Calculated properties

The (100) surface of SrO2 in Cmcm (12.9 Å film) was studied in HSE12, where its computed minimum direct band gap equals 4.434 eV.
MgZnSSe in No. 6 was studied in hybrid DFT (HSE06), where its computed band gap equals 3.07 eV.
Within DFT-PBEsol, Hf4Nb2TiC7 in Imm2 is found to have a density of states within about 0.4 eV of the Fermi energy of 0.253 states/eV per atom.
Within DFT (LDA), Ba8Ir4CuAu3 in No. 160 (remark: doubtful: it includes the strain energy of another functional's geometry) is found to have a formation energy referenced to the R3m phases of Ba2IrCu and Ba2IrAu of -0.567 meV atom⁻¹.
Within SevenNet-0 (machine-learned potential), Zn8CdSe9 in No. 8 (middle dopant–dopant configuration) is found to have a pair interaction energy E_int (negative values indicate attraction) of -0.043 eV.
BaCoTe2O8 in No. 12 was studied in HISS, where its largest single-site spin moment (m_max) equals 2.709 μB.
Hf2SeTe3 in No. 164 was studied in r²SCAN+D3(BJ), where its bulk modulus B0 equals 27 GPa.
A (11-20) slab of Ti in No. 166 (5.8 Å thin film) was studied in hybrid DFT (HSE06) (remark: doubtful: it includes the strain energy of another functional's geometry), where its surface formation energy equals 2.01 J/m². Experiment gives Ti (phase not stated) a mean surface energy of 1.69 J/m² (at melting point).
MnFeCo3Pd3 in No. 12 was studied in hybrid DFT (HSE06) (remark: doubtful: it includes the strain energy of another functional's geometry), where its E_form equals -0.31 eV/atom.
HgS in No. 136 was studied in TM, where its volume per atom equals 27.2 Å^3/atom. When HgS (F-43m) is measured, the volume is 25.05 Å³/atom (diffraction).
PdNi2Sn in No. 123 was studied in DFT-PBEsol (remark: doubtful: the average over energy may be far from the value at the Fermi level itself, and can even change the other way), where its density of states within about 0.4 eV of the Fermi energy equals 0.757 states/eV per atom.
Within DFT-PBEsol, Mg3ZnGa2P2N8 in P1 is found to have a hole effective mass (harmonic mean over directions) of 1.296 m₀, a modulus of rigidity (Hill average) of 88.27 GPa, an E_VRH of 225.9 GPa, a maximum phonon frequency at Γ (simulation cell) of 925.4 cm⁻¹, a formation energy referenced to the Pmn21 phases of Mg2GaPN4 and Zn2GaPN4 of -2.098 meV atom⁻¹ and a Voigt-Reuss-Hill Poisson ratio ν_VRH of 0.280.
The (100) surface of Cu2SiS3 in Imm2 (10.9 Å film) was studied in DFT (r2SCAN), where its computed band gap equals 0.74 eV. Experiment gives bulk Cu2SiS3 (phase not stated) a band gap of 2.56 eV.
Within DFT (r2SCAN), a (101) slab of PdZnIn4 in No. 123 (11.1 Å thin film) is found to have a computed band gap of 0.00 eV.
Within optB88-vdW, Se-site Br (site 7 of 7) in Pt3ZrTeSe7 in No. 156 (1/21 substitution) (remark: doubtful: it includes the strain energy of another functional's geometry) is found to have a substitutional energy of 0.23 eV.
Ca6Zn5Sn in Immm was studied in DFT-PBEsol, where its volume per atom equals 24.2 Å^3/atom.
ScNb2B6 in No. 191 was studied in r²SCAN+D3(BJ), where its density of states within about 0.2 eV of the Fermi energy equals 0.207 states/eV per atom.
A (001) slab of Pd3PtGe2 in No. 15 (5.7 Å thin film) was studied in BLYP, where its electron work function equals 4.34 eV.
Within hybrid DFT (HSE06), Nb4Co3 in P6/mmm is found to have a volume per atom of 14.2 Å^3/atom.
Within HISS, a (010) slab of Pd4Au3 in No. 71 (3.9 Å thin film) is found to have a computed band gap of 0.00 eV.
Within DFT (r2SCAN), Ti-site Sc (site 1 of 3) in Ti5RhPd4 in No. 123 (1/20 substitution) is found to have a cell parameter a of 2.862 Å, a c lattice constant of 18.73 Å, a ⟨dNN⟩ (dopant site, 12-fold coordination) of 2.827 Å and a relative change in volume per atom of 0.765 %.
Within r²SCAN+rVV10, Sr2CoReO6 in No. 14 (remark: not the ground state) is found to have a computed energy gap between occupied and unoccupied states of 0.000 eV.
SrCuMnSe3 in No. 11 was studied in DFT (r2SCAN), where its volume per atom equals 22.7 Å^3/atom.
Nb2C in No. 164 was studied in DFT-PBEsol, where its density of states within about 0.4 eV of the Fermi energy equals 0.518 states/eV per atom.